In the lab, GeSe (Pnma) shows a volume of 22.57 Å³/atom (diffraction). We ran rVV10 on GeSe [Cmcm] and found that its volume is 27.3 Å³/atom.

We ran vdW-DF-cx on Hf<sub>2</sub>Mo [C2/m] and found that its volume is 19.2 Å³/atom.

When Ga3AlN4 [P3m1] (-1.2% biaxial strain in the (0001) plane) is calculated with PET-MAD-S 1.6 (machine-learned potential), the volume is 10.9 Å³/atom.

In experiments on SiC (R3m), the volume is 10.35 Å³/atom (diffraction). When SiC [Cm] is calculated with GFN1-xTB (tight binding) (remark: doubtful: it relaxed to a cell whose proportions differ from the given one's by over 8%), the volume is 11.2 Å³/atom.

When La<sub>3</sub>YO<sub>6</sub> [Cm] is calculated with PET-OMat-S (machine-learned potential), the volume is 15.9 Å³/atom.

When TaW<sub>5</sub> [Cmmm] is calculated with MACE-MPA-0 (machine-learned potential), the volume is 16.3 Å³/atom.

When SnC [Cm] is calculated with HSE06, the volume is 16.1 Å³/atom.

When InSbS4 [P2/m] (-1.5% uniaxial strain along [010]) is calculated with rVV10, the volume is 23.3 Å³/atom.

When ScAl<sub>3</sub>N<sub>4</sub> [P3m1] ((0001) biaxial strain, ε = +0.5%) is calculated with vdW-DF2, the volume is 12.0 Å³/atom.

When HfSn3S4Se4 [P3m1] is calculated with r2SCAN+D3(BJ), the volume is 24.6 Å³/atom.

We ran r2SCAN on cubic AlP and found that its volume is 20.6 Å³/atom.

When PdB [P-3m1] is calculated with PBEsol, the volume is 10.8 Å³/atom.

When Ir<sub>3</sub>Ga<sub>2</sub>Al [P4/mmm] ((001) biaxial strain, ε = -0.75%) is calculated with SevenNet-0 (machine-learned potential), the volume is 14.2 Å³/atom.

Experiment gives unstrained MnAlF5 (Cmcm) a volume of 12.03 Å³/atom (diffraction). We ran PBEsol on MnAlF5 [Immm] (+0.8% biaxial strain in the (100) plane) and found that its volume is 12.3 Å³/atom.

When ScSnTe [P4/nmm] is calculated with SevenNet-0 (machine-learned potential), the volume is 25.3 Å³/atom.

When CdGa<sub>4</sub>Bi<sub>4</sub>Te [R3m] ((11-20) biaxial strain, ε = -1.5%) is calculated with r2SCAN, the volume is 32.1 Å³/atom.